Simulation summary

Formula & Space group & System & Functional & Remark & Result & experimental value \\
\hline
Mn4RuGe & Cmmm, No. 65 & - & PBEsol & doubtful & theoretical band-gap energy 0.00 eV & - \\
scheelite-type barium tungsten oxide & I4_1/a, No. 88 & -3.6% uniaxial deformation along [001] & HSE06 & - & lattice parameter a 5.720 angstrom; lattice parameter c 12.26 angstrom; calculated density 6.379 g/cm^3; average nearest-neighbor distance ⟨d_NN⟩ 1.937 angstrom; shortest bond length from O to its first coordination sphere 1.783 angstrom; distance from O to its farthest first-shell neighbor 1.783 angstrom & unstrained BaWO4 (tetragonal, I41/a): a = 5.64, c = 12.7 Å, density 6.4 g/cm³ \\
Pt3Al & Pm-3m, No. 221 & +2% equibiaxial strain in (111) & HSEsol & - & theoretical band-gap energy 0.00 eV & - \\
chalcopyrite copper aluminum selenide & - & +3% equibiaxial strain in (100) & DD-r²SCANH & - & theoretical smallest valence-to-conduction band gap at the same k-point 2.219 eV & unstrained CuAlSe2 (I-42d): band gap 2.7 eV \\
cadmium(II) telluride & P-3m1, No. 164 & - & DSH & doubtful: the step to a band edge, which was taken from another method's bands, may not hold here & theoretical band-gap energy 1.71 eV & CdTe (zinc blende, F-43m): band gap 1.5 eV \\
Bi4Sb2S9 & Cm, No. 8 & - & PET-OMat-S+D3(BJ) (machine-learned potential) & - & Hill-averaged shear modulus G_H 19.03 GPa; modulus of elasticity (Hill average) 48.46 GPa; Poisson's ratio ν_H in the Hill approximation 0.273 & - \\
Ba4Zr3S10 & I4/mmm, No. 139 & +1.5% uniaxial deformation along [110] & HSE06 & - & theoretical band-gap energy 1.17 eV & - \\
ordered Zn0.4Cd0.6S0.6Te0.4 & R3m, No. 160 & - & PBEsol & - & theoretical band-gap energy 0.00 eV & - \\
TlZnCdBO3Cl2 & R3, No. 146 & pressure: 0.5 GPa & TM & - & theoretical smallest valence-to-conduction band gap at the same k-point 3.672 eV & - \\
K2MgI4 & Cmmm, No. 65 & - & r²SCAN & - & formation energy per atom -1.60 eV per atom & - \\
rock-salt yttrium monosulphide & - & - & PBEsol & - & average volume per atom 20.3 A^3/atom & volume 20.65 Å³/atom (diffraction) \\
PbAs2O6 & P-31m & - & HSE06 & - & CBM effective mass 0.36 m0 & - \\
Ca3Ag2Al & P4/mmm, No. 123 & - & PET-OMat-S (machine-learned potential) & - & lowest Γ-point phonon frequency excluding acoustic modes (imaginary reported as negative) 61.55 cm^-1 & - \\
MgLa2HfO6 & R-3, No. 148 & lattice fixed to that of MgLa2GeO6 & vdW-DF-cx & - & hole conductivity effective mass (directional harmonic mean) 1.049 m0 & - \\
CsSnPBr6 & P312, No. 149 & - & HSE06 & - & theoretical smallest valence-to-conduction band gap at the same k-point 3.046 eV & - \\
tin(II) oxide & Pca2_1, No. 29 & +1.5% uniaxial deformation along [100] & HSE06 & - & theoretical smallest valence-to-conduction band gap at the same k-point 2.643 eV; hole conductivity effective mass (directional harmonic mean) 0.757 m0; median optical excitation energy 5.037 eV & unstrained SnO (P4/nmm): smallest direct gap 2.27 eV \\
Ti5Cd3 & Cmmm, No. 65 & - & PET-OMat-S (machine-learned potential) & - & Hill-averaged shear modulus G_H 35.60 GPa; modulus of elasticity (Hill average) 94.19 GPa; Poisson's ratio ν_H in the Hill approximation 0.323; speed of sound (longitudinal, polycrystalline) 4.587 km/s; shear sound speed (polycrystalline) 2.346 km/s; θ_D from elastic constants 295.8 K & - \\
Mn3Pd3Pt2Ni2 & P4mm, No. 99 & - & PBEsol & - & net magnetic moment μ 1.25 μB/atom & - \\
TiCr2 & Fd-3m & - & MGGAC & doubtful: the k-mesh, or the interpolation on it, may be too coarse & D(E) averaged from about 0.2 eV below to about 0.2 eV above E_F 0.477 states/eV per atom & - \\
NbV2Si & Ama2 & - & AM05 & - & D(E) averaged from about 0.2 eV below to about 0.2 eV above E_F 1.320 states/eV per atom & - \\
CuCr5Se8 & F-43m, No. 216 & under biaxial strain of +2.4% in the (001) plane, other dimensions fixed & MACE-MPA-0 (machine-learned potential) & - & E(ε) − E(0) 10.41 meV/atom; average in-plane stress (tensile positive) 3.140 GPa & - \\
NiAs-type niobium(II) sulfide & P6_3/mmc, No. 194 & - & r²SCAN & - & C13 138.2 GPa; C33 356.8 GPa; C44 177.3 GPa; Poisson's ratio ν_H in the Hill approximation 0.263; speed of sound (longitudinal, polycrystalline) 7.015 km/s; shear sound speed (polycrystalline) 3.976 km/s & - \\
MgV3N & Pm-3m, No. 221 & lattice fixed to that of MgTi3N & PBEsol & - & net magnetic moment μ 0.37 μB/atom & - \\
ordered PbZnSe1.5Te0.5 & C2, No. 5 & - & LDA & - & theoretical smallest valence-to-conduction band gap at the same k-point 1.165 eV & - \\
Cd2Pb2SnSe5 & I4/mmm, No. 139 & pressure: 4 GPa & r²SCAN & - & lattice parameter a 4.152 angstrom; lattice parameter c 28.93 angstrom; calculated density 7.675 g/cm^3; average nearest-neighbor distance ⟨d_NN⟩ 2.813 angstrom; average of the 6 shortest interatomic distances from the Cd site 2.883 angstrom & - \\
Y4SnWS2 & P2/m, No. 10 & - & PBEsol & doubtful: it relaxed to a cell whose proportions differ from the given one's by over 8%; without LO-TO splitting & ω_max(Γ) 324 cm^-1 & - \\
NbCr4Mo5 & P4/mmm, No. 123 & - & PET-OMat-S (machine-learned potential) & - & Hill-averaged shear modulus G_H 91.73 GPa; modulus of elasticity (Hill average) 242.8 GPa; C11 396.5 GPa; C12 140.1 GPa; C13 149.8 GPa; C33 391.3 GPa & - \\
zinc-blende cadmium(II) sulfide & F-43m, No. 216 & - & HSE06 & - & CBM effective mass 0.17 m0 & CdS (phase not stated): electron mass 0.2 m_e (isotropic) \\
RbKCdO2 & I4mm, No. 107 & -1.5% equibiaxial strain in (001) & r²SCANh & - & theoretical band-gap energy 2.76 eV & - \\
La3RhTe2 & I4/mmm, No. 139 & - & HSEsol+SOC & - & theoretical band-gap energy 0.00 eV & - \\
MgBeZn4S6 & Cm & - & GW (G0W0 from HSE06) & - & theoretical smallest valence-to-conduction band gap at the same k-point 4.515 eV & - \\
KTlO & C2/m, No. 12 & +1.6% uniaxial deformation along [100] & N12 & - & theoretical smallest valence-to-conduction band gap at the same k-point 1.726 eV & - \\